First-principles data

| Formula | Space group | System | Functional | Remark | Result | measured |
|---|---|---|---|---|---|---|
| D019 Fe3Ge | P63/mmc | - | LDA | - | average DOS within approximately ±0.4 eV of the Fermi level 1.016 states/eV per atom; spin polarisation of the electronic states near the Fermi level -27.58 %; largest atomic spin magnetic moment 2.055 Bohr magnetons | ordered moment = 2 μB (hexagonal kagome, Mn3Sn type, for Fe) |
| Co4AsSb3 | Pmm2 | - | r2SCAN+SOC | - | average DOS within approximately ±0.4 eV of the Fermi level 0.661 states/eV per atom | - |
| Zr4CoNi3Bi4 | P-43m | - | r2SCAN | - | average DOS within approximately ±0.4 eV of the Fermi level 0.599 states/eV per atom; arithmetic mean of the Voigt and Reuss shear moduli 55.32 GPa; VRH Young's modulus 143.6 GPa; Hill-averaged Poisson ratio 0.298; v_L (polycrystal) 4.411 km s⁻¹; polycrystalline transverse sound velocity 2.367 km s⁻¹ | - |
| La6Sn2NO | Fm-3m | C-for-O substitution, site fraction 1/4 | SOGGA | doubtful | average DOS within approximately ±0.4 eV of the Fermi level 0.698 states/eV per atom | - |
| CrRh2Pt | P4/mmm | Pd-for-Rh substitution, site fraction 1/16 | r2SCAN+rVV10 | - | average DOS within approximately ±0.4 eV of the Fermi level 1.036 states/eV per atom; spin polarisation of the electronic states near the Fermi level 33.18 %; net spin magnetization integrated over the cell 16.33 Bohr magnetons; largest atomic spin magnetic moment 2.866 Bohr magnetons | - |
| MgCoNi2N | P4/mmm | neutral vacant Co site, 30-site supercell | PBEsol | - | average DOS within approximately ±0.4 eV of the Fermi level 0.692 states/eV per atom; spin polarisation of the electronic states near the Fermi level -5.94 %; net spin magnetization integrated over the cell 5.526 Bohr magnetons; largest atomic spin magnetic moment 1.050 Bohr magnetons | - |
| IrInO4 | P2/c | - | HISS | doubtful: a missing or small moment may come from starting with too little spin, or none | average DOS within approximately ±0.4 eV of the Fermi level 0.018 states/eV per atom | - |
| Ti5V3Al2N6 | P3m1 | - | WC | - | average DOS within approximately ±0.4 eV of the Fermi level 0.526 states/eV per atom | - |
| Sr2IrPt3Al4 | P-4m2 | neutral Pt vacancy (4-fold site), 30-atom cell | r2SCAN | - | average DOS within approximately ±0.4 eV of the Fermi level 0.435 states/eV per atom | - |
| RuSn2 | I4/mcm | As-for-Sn substitution, site fraction 1/16 | r2SCAN | - | average DOS within approximately ±0.4 eV of the Fermi level 0.568 states/eV per atom | - |
| Co2Al5 | P63/mmc | Mo-for-Al substitution (next to 6 Al and 6 Co), site fraction 1/20 | r2SCAN | - | average DOS within approximately ±0.4 eV of the Fermi level 0.342 states/eV per atom | - |
| LaCr2Si2C | P4/mmm | - | HSE06 | - | average DOS within approximately ±0.4 eV of the Fermi level 0.352 states/eV per atom | - |